First-principles data

- Sr5Sn2 (C2/c): PET-OMat-S (machine-learned potential) V/N 42.9 Å³/atom
- ZrTiPd2 (P4/mmm, no. 123): PBEsol V/N 16.6 Å³/atom
- B2 PtAl: BLYP V/N 15.6 Å³/atom
- CaIrB (C2/m, no. 12): PBEsol V/N 17.6 Å³/atom
- Cs2AgPbBr5Cl (I4mm, no. 107): SevenNet-0 (machine-learned potential) V/N 37.1 Å³/atom
- Nb6TaMo (Cmcm, no. 63): r2SCAN V/N 17.6 Å³/atom
- zirconium oxide (ZrO2) (C2/m, no. 12): SevenNet-l3i5 (machine-learned potential) V/N 15.4 Å³/atom; vs experiment: ZrO2 (P21/c): volume 11.70 Å³/atom (diffraction)
- BST50 (BaSrTi2O6) (Imm2, no. 44): r2SCAN V/N 12.6 Å³/atom
- Pt3Ni4 (R3m): MEAM (force field) V/N 13.0 Å³/atom
- Y2Ag2Te3S (Cm, no. 8): r2SCAN V/N 27.7 Å³/atom
- RhAsS (P213): HSE06 V/N 16.0 Å³/atom
- Zr3Ta2AlC2 (P3m1, no. 156): PBEsol V/N 16.2 Å³/atom
- boron monoselenide (BSe) (Fmm2, no. 42): PET-MAD-S 1.6+D3(BJ) (machine-learned potential) V/N 16.0 Å³/atom
- BaPd2Ge (R-3m): r2SCAN V/N 23.5 Å³/atom
- KNaTeBr6 (P312): r2SCAN+rVV10 V/N 34.9 Å³/atom
- BaInGa2Ge (C2, no. 5): PBEsol V/N 23.9 Å³/atom
- RbMgAgTe2 (I-4m2, no. 119): SOGGA V/N 30.3 Å³/atom
- MnC2O6 (R-3, no. 148): r2SCAN+rVV10 V/N 9.9 Å³/atom; vs experiment: MnC2O6 (C2/c): volume 14.68 Å³/atom (diffraction)
- WTi3O8 (Immm, no. 71): PBEsol (remark: doubtful) V/N 10.6 Å³/atom
- MgHg2S3 (Imm2): PBEsol V/N 24.4 Å³/atom
- Hf3ZrMn4Rh4Ge4 (P-43m, no. 215): SevenNet-l3i5 (machine-learned potential) V/N 14.9 Å³/atom
- Ni3GaC (R-3m): r2SCAN V/N 10.5 Å³/atom
- YRu2CP (Cmcm, no. 63): PET-OMAD-S (machine-learned potential) V/N 14.2 Å³/atom
- CaPdCuZn (R3m): PET-OMat-S (machine-learned potential) V/N 20.0 Å³/atom